Simulation summary

Calculations on Cr5TiSe6 [#162] with r2SCAN (remark: doubtful) yield a mean density of states in a window of roughly ±0.4 eV centred on E_F of 0.612 states/eV per atom, a DOS spin polarization near E_F of 23.71 %, a highest phonon frequency at q = 0 for the cell used in the calculation of 245.0 cm^-1 and a largest atomic spin magnetic moment of 3.760 Bohr magnetons.

In experiments on InP (F-43m), the volume is 25.27 Å³/atom (diffraction). With PBEsol, we obtain for rocksalt InP [#225] a cell volume per atom of 20.3 Å3/atom.